Computed values

We ran HSE06 on a neutral As vacancy in GaAl2P2As (Cm) (36-atom cell) and found that its computed largest Eg near the Fermi energy is 1.249 eV and its computed highest occupied to lowest unoccupied eigenvalue gap is 0.000 eV.

As measured, undoped Y2O3 (bixbyite, Ia-3) has a band gap of 5.5 eV. When Mo replacing Y in A-type yttrium(III) oxide (P3̄m1) (1-in-12 replacement) is calculated with PBEsol (remark: doubtful), the computed largest Eg near the Fermi energy is 1.793 eV.

We ran r2SCAN+D3(BJ) on neutral antisite Ga on the Y sublattice in Y₂ScGaN₄ (C2/m) (32-atom supercell) and found that its computed largest Eg near the Fermi energy is 1.409 eV and its computed highest occupied to lowest unoccupied eigenvalue gap is 1.409 eV.

When a neutral O vacancy (site 3 of 3) in Sr2TiPbO6 (P21/c) (40-atom cell) is calculated with HSE06, the computed largest Eg near the Fermi energy is 2.544 eV and the computed highest occupied to lowest unoccupied eigenvalue gap is 2.544 eV.

In the lab, HfO2 (monoclinic, P21/c) shows a band gap of 5.7 eV. When HfO₂ (hafnium dioxide) (P4₂/nmc) is calculated with DSH, the computed largest Eg near the Fermi energy is 7.404 eV and the computed highest occupied to lowest unoccupied eigenvalue gap is 7.404 eV.

When neutral antisite Pb on the Ga sublattice (site 1 of 2) in Ga₂PbBr₆ (R3) (36-atom supercell) is calculated with HSE06+D3(BJ), the computed largest Eg near the Fermi energy is 1.542 eV, the computed highest occupied to lowest unoccupied eigenvalue gap is 1.542 eV, the total magnetization of the cell is 1 μ_B and the highest spin magnetic moment among all atomic sites is 0.339 μ_B.

We ran AM05 on Cd replacing Mn in Sr₃MnN₃ (Cmcm) (1-in-4 replacement) and found that its computed largest Eg near the Fermi energy is 0.220 eV and its computed highest occupied to lowest unoccupied eigenvalue gap is 0.000 eV.

We ran HSE06 on Fr3TeSe (P-6) and found that its computed largest Eg near the Fermi energy is 1.936 eV and its computed highest occupied to lowest unoccupied eigenvalue gap is 1.936 eV.

We ran HSE06 on the neutral In vacancy (site 2 of 2) in VIn₂AlO₆ (R3) (40-atom supercell) and found that its computed largest Eg near the Fermi energy is 2.337 eV, its computed highest occupied to lowest unoccupied eigenvalue gap is 2.337 eV, its total magnetization of the cell is 5 μ_B and its highest spin magnetic moment among all atomic sites is 1.663 μ_B.

We ran HSE06 on the neutral C vacancy (site 2 of 2) in a sheet of ZnB₂C₈N₈ (zinc tetracyanidoborate) (19-atom supercell) and found that its computed largest Eg near the Fermi energy is 4.903 eV, its computed highest occupied to lowest unoccupied eigenvalue gap is 4.903 eV and its total magnetization of the cell is 2 μ_B.

We ran r2SCAN+D4 on Cl replacing I in LaFBrI (R3m) (1-in-7 replacement) and found that its computed largest Eg near the Fermi energy is 3.430 eV and its computed highest occupied to lowest unoccupied eigenvalue gap is 3.430 eV.

When BaH₂Sn₂O₄ (P2₁/m) is calculated with GAM, the computed largest Eg near the Fermi energy is 2.063 eV and the computed highest occupied to lowest unoccupied eigenvalue gap is 2.063 eV.

We ran LDA on Cd₄S₃Se (P3m1) and found that its computed largest Eg near the Fermi energy is 0.507 eV and its computed highest occupied to lowest unoccupied eigenvalue gap is 0.507 eV.

When Cd₃Hg₂Se₅ (Cm) is calculated with PBE0+SOC, the computed largest Eg near the Fermi energy is 1.235 eV and the computed highest occupied to lowest unoccupied eigenvalue gap is 1.235 eV.

When Li replacing Sn in SnSb₂Te₄ (R3̄m) (1-in-4 replacement) is calculated with HSE06, the computed largest Eg near the Fermi energy is 0.683 eV and the computed highest occupied to lowest unoccupied eigenvalue gap is 0.000 eV.

When NaYIn₂I₆ (R3) is calculated with HSE06, the computed largest Eg near the Fermi energy is 3.147 eV and the computed highest occupied to lowest unoccupied eigenvalue gap is 3.147 eV.